DFT results

Compound, Symmetry, Case, Functional, Remark, Maximum zone-center phonon frequency (no LO-TO splitting) [1/cm], experiment
NbSe₂ (niobium diselenide), -, atomically thin sheet, r²SCAN, without LO-TO splitting, 295, -
AlBNP, P6̄m2, strained +1.5% in shear between [11̄00] and [112̄0], PET-MAD-S 1.6+D3(BJ) (machine-learned potential), without LO-TO splitting, 1048, -
Cd2HgS3, Imm2, "-2.25% biaxial strain in the (001) plane, other dimensions held", GGA-PBE, without LO-TO splitting, 302, -
AlNbO₄ (aluminium niobate), Cmmm, -, r²SCAN, without LO-TO splitting, 838, -
MnNbBi₂, P3̄m1, -, PET-OMat-S (machine-learned potential), without LO-TO splitting, 171, -
SiGe, P6̄m2, -1% equibiaxial strain in (101̄0), Tersoff (force field), without LO-TO splitting, 515, "Si0.5Ge0.5 (diamond-type random alloy, Fd-3m): highest zone-centre phonon = 490 cm⁻¹ (film, 300 K, Raman scattering)"
HfTi2MoO8, Imm2, -, MACE-MPA-0 (machine-learned potential), without LO-TO splitting, 739, -
PbBi₂SnO₆, R32, -, MACE-MPA-0 (machine-learned potential), without LO-TO splitting, 557, -
In₂AlSb₂As, P3m1, -1.2% equibiaxial strain in (0001), GGA-PBEsol, without LO-TO splitting, 347, -
SiZr2SnO8, Amm2, -, MACE-MPA-0 (machine-learned potential), without LO-TO splitting, 823, -
Al₃P₂As, Imm2, using the Ga₃P₂As cell parameters, GGA-PBEsol, without LO-TO splitting, 441, -
cubic aluminum antimonide, -, "+2.4% biaxial strain in (111), no Poisson relaxation", GGA-PBEsol, without LO-TO splitting, 300, unstrained AlSb (F-43m): highest zone-centre phonon = 319 cm⁻¹ (infrared reststrahlen reflectivity)
CuCsClI, P4/mmm, -, GGA-PBEsol, without LO-TO splitting, 282, -
NaTlIn₂C₂, P6̄m2, -, GGA-PBEsol, without LO-TO splitting, 514, -
Bi₂O₂Se (bismuth oxyselenide), I4/mmm, uniaxial strain ε = +1.5% along [001], GGA-PBEsol, without LO-TO splitting, 434, -
Pt₅InAs, P4/mmm, -, PET-OMat-S (machine-learned potential), without LO-TO splitting, 228, -
ScAlN2, P4/mmm, -, LAK, without LO-TO splitting, 666, -
AsBi3, Cm, -, optB88-vdW, without LO-TO splitting, 151, -
fluorite MgF2, Fm-3m, -, GGA-PBE, without LO-TO splitting, 380, MgF2 (P42/mnm): highest zone-centre phonon = 515 cm⁻¹ (polarized Raman scattering at room temperature)
Ce₃HfO₈, C2/m, -, GGA-PBEsol, without LO-TO splitting, 581, -
Pb₂ZrTiO₆ (PZT 50/50), Pmm2, -, GGA-PBEsol, without LO-TO splitting, 714, -
Hf2ZrTiS8, P2/m, +4.5% uniaxial strain along [010], PET-OMat-S+D3(BJ) (machine-learned potential), without LO-TO splitting, 344, -
NbMo, Cmm2, -, PET-OMat-S (machine-learned potential), without LO-TO splitting, 235, -
FePd6In, P4/mmm, -, PET-OMat-S (machine-learned potential), without LO-TO splitting, 206, -
GaInPSb, Pmm2, +1% biaxial strain in the (001) plane, GGA-PBE, without LO-TO splitting, 284, -
willemite-II silicon nitride, -, -, GGA-PBEsol, without LO-TO splitting, 921, Si3N4 (P63/m): highest zone-centre phonon = 1047 cm⁻¹ (Raman)
MgHfO₃ (magnesium hafnate), I4/mcm, -, SevenNet-0 (machine-learned potential), without LO-TO splitting, 902, -
GeSi₃, Imm2, -, GFN1-xTB (tight binding), without LO-TO splitting, 437, "Si0.75Ge0.25 (diamond-type random alloy, Fd-3m): highest zone-centre phonon = 502 cm⁻¹ (film, 300 K, Raman scattering)"
ReO3-type tungstic oxide, -, -0.75% equibiaxial strain in (001), GGA-PBE, without LO-TO splitting, 576, -
Cs₂SiCl₃I₃, R3m, -, PET-OMat-S (machine-learned potential), without LO-TO splitting, 363, -
GaAlP2, P3m1, -, GGA-PBEsol, without LO-TO splitting, 436, -
TaNbBi2O10, Pm, -, PET-MAD-S 1.6 (machine-learned potential), without LO-TO splitting, 866, -